r²SCAN+rVV10 predicts that PdAl2S4 in I4/m has a lowest optical vibration at Γ of 140 cm⁻¹ and a highest vibration at Γ, with the longitudinal shift of 505 cm⁻¹.
r²SCAN predicts that Ga2PbSiS6 in P1, #1 has an electronic permittivity of 5.98.
r²SCAN gives sodium zinc fluoride in R3c, #161 a hydrostatic piezoelectric coefficient of 1.4 pC/N, a least principal strain coefficient in a field along the polar axis of -4.4 pC/N, a largest piezoelectric shear coefficient of 10.9 pC/N and a largest coupling of a shear thickness vibration of 4.3 %.
LDA gives titanium(IV) sulfide in P-3m1, #164 a volume of 17 Å³/atom. As measured, TiS2 (P-3m1) has a volume of 19.14 Å³/atom (diffraction).
r²SCAN+rVV10 with independent particles and HSE06's gap, at long wavelengths gives rhombohedral K2Sn2O3 in R-3m (gap: HSE06, wavelength: 589, thickness: 500) a long-wave refractive index by independent particles of 2.16 and a long-wave birefringence by independent particles of 0.202.
r²SCAN gives Ac2NaCsO4 in P3m1, #156 a static permittivity of 20.
strained cells' stresses (r²SCAN) gives CuSiPS in Pca21, #29 (temperature: 300, bands: hse06, carriers: holes, doping: 19) a longitudinal modulus, as AMSET was given it of 162 GPa.
r²SCAN gives Na2KB3O6 in P21/c, #14 a static permittivity of 7.
anisotropic Eliashberg theory in PBEsol predicts that Ta3MgC4 in Pm-3m, #221 has a superconducting temperature by anisotropic Eliashberg theory of 4.9 K.
r²SCAN with independent particles and HSE06's gap, at long wavelengths gives NaBr2ClO2 in C2, #5 (gap: HSE06, wavelength: 589, thickness: 500) a long-wave refractive index by independent particles of 1.85 and a long-wave birefringence by independent particles of 0.853.
r²SCAN, of the electrons alone gives AsSeI in P21/c a birefringence of 0.908 and a refractive index of 2.960.
r²SCAN predicts that MoKRbO4 in C2/m, #12 has a density of 3.53 g/cm³, an energy above competing phases of 6 meV/atom and a cohesive energy of 4.93 eV/atom.
r²SCAN+rVV10 predicts that lithium tellurite in P21/c, #14 has a density-of-states mass of the electrons of 3.99 mₑ, an electron mass in the lightest direction of 1.17 mₑ, an electron mass in the heaviest direction of 2.27 mₑ, an electrons' distance to the next band at their edge of 0.19 eV, a density-of-states mass of the holes of 2.81 mₑ and a hole mass in the lightest direction of 1.63 mₑ.
G0W0@r²SCAN (with r²SCAN's spin-orbit coupling added) gives In2SiF6 in P-3m1, #164 a computed least direct gap by G0W0 with spin-orbit coupling of 6.61 eV and a computed excess of the least direct gap over the band gap by G0W0 with spin-orbit coupling of 0.13 eV.
r²SCAN+rVV10 gives HfGaSrN3 in Cmcm, #63 a volume of 14 Å³/atom.
r²SCAN+rVV10 gives LiAlGeO4 in P6422 an energy of formation of -2.5 eV/atom.
r²SCAN predicts that thorium oxytelluride in P4/nmm, #129 has a computed band gap of 1.1 eV. When it is measured, the optical gap is 1.45 eV (at an unstated temperature, by optical absorption, on a single crystal).
HSE06 gives PbI2 in P21/c a computed least direct gap of 2.88 eV. In experiments on PbI2 (P-3m1), the band gap is 2.6 eV (300 K).
r²SCAN gives Pb3In in Pm-3m, #221 a volume of 30 Å³/atom.
r²SCAN+rVV10 predicts that sodium tin bromide in P31c, #159 has a density of 4.00 g/cm³, an energy above competing phases of 43 meV/atom and a cohesive energy of 2.98 eV/atom.
r²SCAN gives Mo2YCsO8 in P-3m1, #164 a net moment of 0.0 μB/atom.
r²SCAN+rVV10 predicts that Sn3SrSe4 in R3m, #160 has a density-of-states mass of the electrons of 0.52 mₑ, an electron mass in the lightest direction of 0.26 mₑ, an electron mass in the heaviest direction of 0.37 mₑ, an electrons' distance to the next band at their edge of 0.00 eV, a density-of-states mass of the holes of 0.14 mₑ and a hole mass in the lightest direction of 0.08 mₑ.
r²SCAN+rVV10 gives HgCaNa2 in P4mm, #99 a share of sunlight that a flat surface absorbs of 17 %, a plasmonic quality −ε1/ε2 at 555 nm of 2.51, a reflectance at 555 nm of 79 %, a transmittance of daylight through a film 10 nm thick of 63 %, a contrast of the reflectance between polarisations at 555 nm of 4 points and a ratio of the second-greatest to the greatest of the three principal plasma energies of 0.94.
r²SCAN+rVV10 gives SnPdLuLi in F-43m, #216 a density-of-states mass of the electrons of 3.53 mₑ, an electron mass in the lightest direction of 0.56 mₑ, an electron mass in the heaviest direction of 0.56 mₑ, an electrons' distance to the next band at their edge of 1.94 eV, a density-of-states mass of the holes of 1.31 mₑ and a hole mass in the lightest direction of 0.24 mₑ.
r²SCAN predicts that Al2CdTe4 in P-3m1, #164 has a mean electron mass of 0.23 m_e.
a learned potential, harmonic, on a structure that the potential relaxed and DFT didn't gives SrTlSn in P63mc a lowest optical phonon at Γ (negative if imaginary) by a learned potential of 46 cm⁻¹, a highest phonon at Γ without the LO shift by a learned potential of 144 cm⁻¹, a lowest phonon among the waves that double the cell (negative if imaginary) by a learned potential of 21 cm⁻¹, a most imaginary phonon (negative, or 0 if there is none) by a learned potential of 0 cm⁻¹, a top of the phonon spectrum by a learned potential of 150 cm⁻¹ and a mean phonon frequency by a learned potential of 88 cm⁻¹.
r²SCAN+rVV10 gives monoclinic zirconium oxide in P21/c, #14 a largest Brillouin figure n⁷p²/ρv of 230.4 10⁻⁹ m² s/kg, a change of the mean refractive index with pressure of 2.62 10⁻³ per GPa, a largest stress-optic coefficient of 11.8 per TPa and a largest acousto-optic figure of merit for longitudinal sound of 3.21 10⁻¹⁵ s³/kg.
HSE06+D3 gives CdI2-type platinum diselenide a computed band gap of 0.0 eV. Experiment gives PtSe2 (1T, P-3m1) a band gap of 0.62 eV (film, bilayer, scanning tunneling spectroscopy).
r²SCAN+rVV10 predicts that rhombohedral perovskite caesium germanium iodide has a computed Kane energy of the transition across the least direct gap of 3.33 eV.
r²SCAN+rVV10 with independent particles and HSE06's gap, where absorption reaches 1 per μm predicts that TiP2Se2S4 in Fdd2 (gap: HSE06, wavelength: 589, thickness: 500) has a photon energy at which absorption reaches 1 per μm of 2.15 eV.
r²SCAN predicts that barium cyanamide in R-3m, #166 has a mean electron mass of 0.59 m_e.
r²SCAN gives aluminum orthovanadate in Fd-3m, #227 an energy of formation of -2.7 eV/atom.